## NiAs-type manganese monoselenide in P63/mmc
DFT (PBE) results
lattice parameter a: 3.787 angstrom
c: 6.178 angstrom
expt.: a = 3.87, c = 6.3 Å (NiAs type, powder, 4.2 K, neutron diffraction)

## Ni3In2S2 in R-3m, neutral N interstitial, 28-atom cell
DFT (PBE) results
D(E) averaged from about 0.4 eV below to about 0.4 eV above E_F: 0.475 states/eV per atom

## aluminium arsenide (AlAs)
PBEsol+D3 results
cell volume per atom: 23.0 Å^3/atom
expt.: volume 22.67 Å³/atom (diffraction)

## Co3GePdSi3 in R3, substitutional aluminum on the cobalt site, x_Al = 16.7%
DFT (r2SCAN) results
remark: doubtful: the average over energy may be far from the value at the Fermi level itself, and can even change the other way
D(E) averaged from about 0.4 eV below to about 0.4 eV above E_F: 0.376 states/eV per atom

## Hf2S2Se4Zr in Cm, sheet, 1-layer
PBE+D3(BJ) results
hole eff. mass (directional harmonic avg.): 0.181 mₑ

## CGeSiSn in P3m1
DFT (r2SCAN) results
cell volume per atom: 18.5 Å^3/atom

## platinum disulphide (PtS2) in P-3m1, sheet, 3 layers thick
PBE+D3(BJ) results
remark: doubtful
hole eff. mass (directional harmonic avg.): 0.911 mₑ

## PtS4Sn in P2/m, sheet, 2 layers thick
PBE+D3(BJ) results
mean nearest-neighbour distance: 2.427 angstrom
vertical height h between the lowest and highest atoms: 8.172 angstrom
mean layer spacing: 5.353 angstrom

## Ga2TeSe in R3m, sheet, 1 layer
PBE+D3(BJ) results
cleaving energy: 0.32 J/m^2

## CoNiAl2 in P4/mmm
DFT (PBEsol) results
D(E) averaged from about 0.4 eV below to about 0.4 eV above E_F: 0.553 states/eV per atom

## boron monophosphide (BP), substitutional silicon on the boron site in a sheet, on 1 of 16 sublattice sites
DFT (PBE) results
ΔE_sub: 1.69 eV

## GaS2Sb3Se2Te2 in Cm
rev-vdW-DF2 results
remark: doubtful: the cell and its end members may not have kept one structure
excess enthalpy over a mechanical mixture of Cm Sb3GaSe4Te2 and Cm Sb3GaS4Te2: 15.01 meV per atom

## MoS4Se2W2 in Cm, sheet, 2 layers thick
PBE+D3(BJ) results
calculated E_g (direct): 1.575 eV

## SnGe13Si2 in P3m1, In substituting for Ge (site 8 of 13), 1 in 39
DFT (PBE) results
lattice parameter a: 4.072 angstrom
c: 27.05 angstrom
⟨d_NN⟩ (dopant site, 4-fold coordination): 2.687 angstrom
volumetric strain based on volume per atom: 0.761 %

## (11-20) AlInN2 surface in P3m1, 8.3 Å thick film
DFT (r2SCAN) results
calculated band gap E_g: 1.11 eV
expt.: Al0.5In0.5N (alloy, wurtzite, P63mc): optical gap 2.56 eV (film, sputtered on sapphire, degenerate n-type 10^20-10^21 cm-3, Burstein-Moss shifted)

## SnHfO3 in R-3, sheet, 2 layers
r²SCAN+rVV10 results
valence band maximum below the vacuum level: 5.24 eV